| Crystal | Space group | lab value | Functional | Result |
|---|---|---|---|---|
| Sr₆CdHf(BO₃)₆ | R3̄ | - | r2SCANh | electronic permittivity 3.03; lowest optical vibration at Γ 82 cm⁻¹; highest vibration at Γ, with the longitudinal shift 1390 cm⁻¹ |
| ilmenite-type zinc metagermanate | R3̄ | - | r2SCAN | electronic permittivity 4.03; lowest optical vibration at Γ 132 cm⁻¹; highest vibration at Γ, with the longitudinal shift 704 cm⁻¹ |
| SrGa2As2 | P2/m | - | r2SCAN | electronic permittivity 11.58; lowest optical vibration at Γ 47 cm⁻¹; highest vibration at Γ, with the longitudinal shift 283 cm⁻¹; largest principal static permittivity 18.6 |
| ordered Ga₀.₇₅Al₀.₂₅N | Cm | - | r2SCAN | electronic permittivity 5.08; lowest optical vibration at Γ 152 cm⁻¹; highest vibration at Γ, with the longitudinal shift 794 cm⁻¹ |
| MnGaGeO5 | Pnnm | - | HSE06, on the structure from r2SCAN+U | electronic permittivity 3.41 |
| Cs₂SnP₂ | Ibam | - | HSEsol | electronic permittivity 5.26; lowest optical vibration at Γ 37 cm⁻¹; highest vibration at Γ, with the longitudinal shift 341 cm⁻¹ |
| barium orthotellurate (Ba₃TeO₆) | R3̄ | - | r2SCANh | electronic permittivity 3.57; lowest optical vibration at Γ 66 cm⁻¹; highest vibration at Γ, with the longitudinal shift 717 cm⁻¹ |
| Sr2GeO4 | P21/c | - | HSE06 | electronic permittivity 3.10; lowest optical vibration at Γ 66 cm⁻¹; highest vibration at Γ, with the longitudinal shift 850 cm⁻¹ |
| Bi₂W₃O₁₂ | P2₁/c | - | HSE06 | electronic permittivity 4.35; lowest optical vibration at Γ 35 cm⁻¹; highest vibration at Γ, with the longitudinal shift 1002 cm⁻¹ |
| Sr₂CoTeO₆ | P2₁/c | - | HSE06, on the structure from r2SCAN+U | electronic permittivity 3.78 |
| nickel oxide (NiO) | Fm3̄m | electronic permittivity 5.4 | HSE06, on the structure from r2SCAN+U | electronic permittivity 5.11 |
| chalcopyrite copper aluminum diselenide | I4̄2d | electronic permittivity 6.3 (chalcopyrite, from refractive index squared) | B3LYP | electronic permittivity 6.17; lowest optical vibration at Γ 66 cm⁻¹; highest vibration at Γ, with the longitudinal shift 382 cm⁻¹ |
| SrBON | P2₁/c | - | r2SCAN | electronic permittivity 3.55; lowest optical vibration at Γ 48 cm⁻¹; highest vibration at Γ, with the longitudinal shift 1345 cm⁻¹; mean frequency of the polar vibrations 180 cm⁻¹ |
| Ca₂Hf₇O₁₆ | R3̄ | - | r2SCAN | electronic permittivity 4.23; lowest optical vibration at Γ 97 cm⁻¹; highest vibration at Γ, with the longitudinal shift 799 cm⁻¹; mean frequency of the polar vibrations 244 cm⁻¹; least principal static permittivity 18.3 |
| LaLuO3 | Pnma | - | HSEsol | electronic permittivity 4.12; lowest optical vibration at Γ 74 cm⁻¹; highest vibration at Γ, with the longitudinal shift 647 cm⁻¹ |
| Li₁₁TiAs₅ | Cm | - | r2SCAN | electronic permittivity 8.24; lowest optical vibration at Γ 45 cm⁻¹; highest vibration at Γ, with the longitudinal shift 488 cm⁻¹; mean frequency of the polar vibrations 65 cm⁻¹ |
| Li₂FeScSi₄O₁₂ | C2 | - | HSE06, on the structure from r2SCAN+U | electronic permittivity 3.02 |
| Ba₂Ga₆O₁₁ | Pnnm | - | PBE0 | electronic permittivity 3.30; lowest optical vibration at Γ 33 cm⁻¹; highest vibration at Γ, with the longitudinal shift 814 cm⁻¹ |
| BaSi2-type barium digermanide | - | - | r2SCAN | electronic permittivity 11.53; lowest optical vibration at Γ 44 cm⁻¹; highest vibration at Γ, with the longitudinal shift 289 cm⁻¹; largest principal static permittivity 19.6 |
| lithium cobalt silicate (Li₂CoSiO₄) | Pna2₁ | - | HSE06, on the structure from r2SCAN+U | electronic permittivity 2.87 |
| Ca3MgSi2O8 | Pmc21 | - | r2SCAN+U | electronic permittivity 2.85; lowest optical vibration 48 cm⁻¹; highest vibration at Γ, with the longitudinal shift 1024 cm⁻¹; polar coupling factor 1/ε∞ − 1/ε0 0.236 |
| thallium tantalum selenide (Tl₃TaSe₄) | I4̄3m | - | HSEsol | electronic permittivity 7.32; lowest optical vibration at Γ 29 cm⁻¹; highest vibration at Γ, with the longitudinal shift 291 cm⁻¹ |
| ZnGaPS | R3m | - | r2SCANh | electronic permittivity 6.93; lowest optical vibration at Γ 62 cm⁻¹; highest vibration at Γ, with the longitudinal shift 409 cm⁻¹ |
| Zn₃Mo₂O₉ | P2₁/m | - | r2SCANh | electronic permittivity 3.32; lowest optical vibration at Γ 61 cm⁻¹; highest vibration at Γ, with the longitudinal shift 1029 cm⁻¹ |
| RbHg₂Br₅ | P2₁/m | - | r2SCAN | electronic permittivity 3.93 |
| La₂Si₃O₉ | P1̄ | - | r2SCAN0 | electronic permittivity 2.64; lowest optical vibration at Γ 64 cm⁻¹; highest vibration at Γ, with the longitudinal shift 1148 cm⁻¹ |
| Ba₃Lu₄O₉ | R3 | - | r2SCAN | electronic permittivity 4.01; lowest optical vibration at Γ 34 cm⁻¹; highest vibration at Γ, with the longitudinal shift 685 cm⁻¹; mean frequency of the polar vibrations 51 cm⁻¹ |
| tetradymite (Bi₂Te₂S) | R3̄m | - | r2SCAN | electronic permittivity 17.73 |
| ScSbTe₃ | Pnma | - | r2SCAN | electronic permittivity 12.83 |
| 2H-copper aluminum oxide | P6₃/mmc | CuAlO2 (R-3m): electronic permittivity 3.6 (single crystal, along c, refractive index from interference fringes) | r2SCAN0 | electronic permittivity 4.37; lowest optical vibration at Γ 70 cm⁻¹; highest vibration at Γ, with the longitudinal shift 917 cm⁻¹ |
| TlPbBr₃ | Cmcm | - | HSEsol | electronic permittivity 4.85; lowest optical vibration 14 cm⁻¹; top vibration frequency 146.1 cm⁻¹ |
| CuV2O6 | P-1 | - | HSE06, on the structure from r2SCAN | electronic permittivity 4.48 |